Calculated properties

With GGA-PBEsol, we obtain for Ag2HCl [R-3m, #166] (remark: doubtful: the gap is so narrow that the bands may be inverted) a mh* (harmonic average over directions) of 0.060 m_e.
Calculations on CoNiGeSi [Pmc21] (-0.75% uniaxial strain along [010]) with PET-OMat-S (machine-learned potential) yield a mean atomic volume of 12.7 Å³ per atom.
With GGA-PBE, we obtain for KCu2NbSe4 [Ama2] (-2.4% biaxial strain in the (001) plane, other dimensions held) a calculated VBM–CBM gap of 1.42 eV.
Calculations on ScGeSbTe4 [F222, #22] (chemically ordered, I-4m2) with GGA-PBEsol yield a cell parameter a of 8.362 angstrom, a unit-cell parameter b of 8.416 angstrom, a c-axis lattice parameter of 11.70 angstrom, a D_calc of 6.047 g/cm³ and a ⟨dNN⟩ of 2.890 angstrom.
Calculations on Y2AlN3 [R3] with HSE06@PBE yield a calculated lowest direct bandgap of 3.647 eV.
With LDA, we obtain for MgGeN2 [P3m1] a Voigt–Reuss–Hill shear modulus of 78.47 GPa, a Hill-averaged Young's modulus of 199.2 GPa, an elastic constant C11 of 266.8 GPa, an elastic constant C12 of 100.2 GPa and an elastic constant C13 of 65.29 GPa.
Calculations on BaSnZr2O6 [P4/mmm] (at 2 GPa) with HSE06@PBE yield a calculated VBM–CBM gap of 4.30 eV.
Calculations on Hf2VNbSi4 [Pmmm, #47] with PET-MAD-S 1.6 (machine-learned potential) yield an enthalpy of formation of -0.31 eV/atom.
Calculations on NaBiHf2O6 [P4mm, #99] with r²SCAN yield a conduction-band effective mass of 0.96 m_e.
Calculations on NbMo [Cmmm, #65] (sheared by +1.5% between the [010] and [100] axes) with PET-OMAD-S (machine-learned potential) (remark: without LO-TO splitting) yield a highest optical phonon frequency at Γ of 236 cm-1.
Calculations on TaCl2I2 [Immm, #71] (sheared by +2.25% between the [010] and [100] axes) with PBE0@PBE yield a calculated lowest direct bandgap of 2.637 eV.
With PW91, we obtain for wurtzite InN [P63mc] (-1.5% biaxial strain in the (11-20) plane) a calculated VBM–CBM gap of 0.00 eV. Experiment gives unstrained InN (P63mc) a band gap of 0.7 eV (photoluminescence).
Calculations on a sheet of Hf2ZrTi2S10 (+1% uniaxial strain in its plane, at right angles to a shortest lattice vector) with revPBE yield an ionization potential (IP) of 6.04 eV.
Calculations on Cd2HgZnTe4 [P3m1] (P3m1 order with 10% unlike pairs) with LAK (remark: doubtful: it includes the strain energy of another functional's geometry) yield an E − E(P3m1 order, 20% unlike pairs) of -0.424 meV/atom.
Calculations on KNbO3 [Amm2, #38] (starting from the Pm structure) with GGA-PBEsol (remark: doubtful) yield a calculated lowest direct bandgap of 2.926 eV.
Calculations on Ba2ZrTiO6 [Fm-3m] (+1.5% biaxial strain in the (001) plane) with WC yield a mh* (harmonic average over directions) of 1.175 m_e, a strain energy of 6.472 meV/atom and an average in-plane normal stress (+ tensile, − compressive) of 4.922 GPa.
Calculations on CSi13 [R3, #146] with LDA yield a mh* (harmonic average over directions) of 0.311 m_e.
Calculations on Zn5Ga [P-6m2, #187] with PBEsol+D3(BJ) (remark: doubtful: the k-mesh, or the interpolation on it, may be too coarse) yield a DOS within ~0.2 eV of EF of 0.272 states/eV per atom.
Calculations on ScIn2GaO6 [R3, #146] (+2% strain applied along the [1-100] axis) with GGA-PBEsol (remark: doubtful) yield a mh* (harmonic average over directions) of 1.948 m_e.
Calculations on GaAlAs2 [Cm, #8] (-1% (001) biaxial strain) with r²SCAN yield a mh* (harmonic average over directions) of 0.254 m_e, a strain energy of 2.154 meV/atom and an average in-plane normal stress (+ tensile, − compressive) of -1.480 GPa.
Calculations on KNaI2 [R-3m] with GGA-PBEsol yield a conduction-band effective mass of 0.29 m_e.
Calculations on rutile SnO2 [P42/mnm] with r²SCAN yield a compression modulus of 215 GPa. Measurements on it find a bulk modulus of 203 GPa (rutile).
With GGA-PBE, we obtain for GeSi2C2 [Imm2, #44] a DOS within ~0.2 eV of EF of 0.168 states/eV per atom.
Calculations on Mg2Zn2S3Se [P3m1, #156] with HSE06 yield a calculated VBM–CBM gap of 3.00 eV.
Calculations on Pd2Si [P-62m, #189] (-1% (0001) biaxial strain) with GGA-PBEsol yield a DOS within ~0.2 eV of EF of 0.202 states/eV per atom.
Calculations on HfTi3O8 [C2/m, #12] (sheared by +3.6% between the [001] and [010] axes) with GFN1-xTB (tight binding) yield a mh* (harmonic average over directions) of 0.826 m_e, a strain energy of 3.519 meV/atom and a shearing stress (τ) of 3.229 GPa.
With PBE0@PBE, we obtain for 3R-MoS2 [R3m] (+0.75% biaxial strain in the (0001) plane) a calculated lowest direct bandgap of 2.829 eV.
Calculations on Cd4HgSe5 [Imm2, #44] with LDA yield a mean atomic volume of 27.0 Å³ per atom.
With GGA-PBEsol, we obtain for zinc-blende AlP (+0.5% (110) biaxial strain) a D_calc of 2.335 g/cm³, a ⟨dNN⟩ of 2.372 angstrom, a shortest P nearest-neighbour distance of 2.372 angstrom, a longest P–neighbour distance in the first coordination sphere of 2.377 angstrom and a strain perpendicular to the (110) plane of -0.324 %. When unstrained AlP (cubic, F-43m) is measured, the density is 2.4 g/cm³ (300 K).
With PBEsol+D3(BJ), we obtain for GaAl2AsSb2 [Imm2, #44] (remark: doubtful: it includes the strain energy of another functional's geometry) an enthalpy of formation of -0.11 eV/atom.
Calculations on Ba2SrHf3O9 [Cmmm, #65] with r²SCAN (remark: doubtful: it includes the strain energy of another functional's geometry) yield an enthalpy of formation of -3.74 eV/atom.
With GGA-PBE, we obtain for AgBi2 [P6/mmm] a cell parameter a of 5.559 angstrom, a c-axis lattice parameter of 3.228 angstrom, a D_calc of 10.11 g/cm³ and a ⟨dNN⟩ of 3.216 angstrom.